formula & space group & system & method & result & lab value \\
\hline
Al3GaSi2O10 & Pnn2 & - & GGA-PBEsol & total (electronic + ionic) dielectric constant 8 & - \\
TiGeO4 & P2_1/c, no. 14 & - & r²SCAN & mass density 5.154 g/cc; mean nearest-neighbour distance 1.898 Å; length of lattice vector a 5.381 Å; lattice parameter b 4.495 Å; c lattice constant 5.355 Å; angle between the a and c axes of the conventional cell 113.4 ° & - \\
L12 MnNi3 & Pm-3m, no. 221 & [110] axis strained uniaxially by -2% & GGA-PBEsol & volume per atom 11 Å³/atom & unstrained MnNi3 (Pm-3m): volume = 11.60 Å³/atom (diffraction) \\
Sr5CdO6 & C2/m, no. 12 & - & r2SCAN+D3(BJ)-ATM & total (electronic + ionic) dielectric constant 20 & - \\